DFT results

PBEsol gives AlCo [P-6m2, no. 187] an atomic volume of 12 Å³/atom. vdW-DF-cx predicts that Zr10AlIn6Sn [P-31m, no. 162] has a formation enthalpy of -0.4 eV atom⁻¹. HSE06@PBE predicts that ordered Sn0.125Si0.875C [Pm, no. 6] (+2.25% shear strain between [010] and [001]) has a computed electronic band gap of 2.4 eV. LDA predicts that gray tin (Sn) (remark: doubtful) has a density of electronic states g(E) within roughly 0.2 eV on either side of the Fermi level of 0.062 states/eV per atom. PBEsol gives ordered In2.5Al0.5NSb2 [P3m1, no. 156] a density of electronic states g(E) within roughly 0.4 eV on either side of the Fermi level of 0.185 states/eV per atom. PBEsol gives Bi3Sb5 [R3m] (+1.5% biaxial strain in the (0001) plane) (remark: doubtful: the gap is so narrow that the bands may be crossed or inverted) a computed minimum vertical band gap of 0.094 eV. HSE06@PBE gives Al3GaSb2As2 [Fmm2] (-0.8% biaxial strain in the (001) plane) a computed minimum vertical band gap of 1.093 eV. r2SCAN+rVV10 predicts that orthorhombic CrB (-2% uniaxial strain along [010]) has an atomic volume of 8 Å³/atom. In the lab, unstrained CrB (Cmcm) shows a volume of 8.55 Å³/atom (diffraction). PBE+D3(BJ) gives LiC [Immm] (+4.5% biaxial strain in the (001) plane) a computed electronic band gap of 3.3 eV. r²SCAN predicts that TiPtSi [F-43m, no. 216] has a K_0 of 179 GPa. PBEsol predicts that ordered Ga0.5Al0.5Sb [R3m, no. 160] has a VRH shear modulus G of 29.24 GPa, a Young's modulus (Voigt–Reuss–Hill average) of 73.33 GPa, a stiffness matrix element C11 of 93.36 GPa, a stiffness matrix element C12 of 29.35 GPa, a stiffness matrix element C13 of 25.88 GPa and a stiffness matrix element C33 of 97.78 GPa. PBE gives HgBe3S4 [Pm] (at 4.5 GPa) a m_h* (harmonic average over directions) of 0.601 mₑ.